Computed values

| compound | symmetry | case | functional | remark | maximum zone-center phonon frequency (no LO-TO splitting) [cm-1] | experimental value |
|---|---|---|---|---|---|---|
| SnSr₂Se₃ | P3̄m1 | - | PBEsol | without LO-TO splitting | 179 | - |
| Bi₂ZrCa | R3̄m | +2.4% uniaxial strain along [1-100], other dimensions held | PBEsol | without LO-TO splitting | 176 | - |
| Al₄NP₂As | R3m | on the lattice of Ga4NP2As | PET-OMat-S (machine-learned potential) | without LO-TO splitting | 656 | - |
| AuKC₂ | P4₂/mmc | - | optB88-vdW | without LO-TO splitting | 2010 | AuKC2 (P4/mmm): highest zone-centre phonon 1997 cm⁻¹ (powder, Raman) |
| BaAg2GeSSe3 | P1 | - | PBEsol | without LO-TO splitting | 361 | - |
| Ni₆VTiSc₄ | C2/m | - | HSE06 | without LO-TO splitting | 279 | - |
| InAu₂Y₃ | P4/mmm | +1% biaxial strain in the (100) plane | PBEsol | without LO-TO splitting | 165 | - |
| tetragonal YNbO4 | I41/a | +0.75% uniaxial strain along [001] | r2SCAN | without LO-TO splitting | 802 | unstrained YNbO4 (M fergusonite (monoclinic), C2/c): highest zone-centre phonon 815 cm⁻¹ (powder, Raman-active modes only, Raman spectroscopy) |
| α-SrSiO₃ | - | -0.8% biaxial strain in the (100) plane | PET-OMAD-S (machine-learned potential) | without LO-TO splitting | 1117 | - |
| Tl3VO4 | Imm2 | -0.75% uniaxial strain along [100] | r2SCAN | without LO-TO splitting | 834 | - |
| Al₄CuAg₂ | P4/mmm | - | PET-MAD-S 1.6 (machine-learned potential) | without LO-TO splitting | 290 | - |
| HfTaO4 | I41md | - | PBEsol | without LO-TO splitting | 678 | - |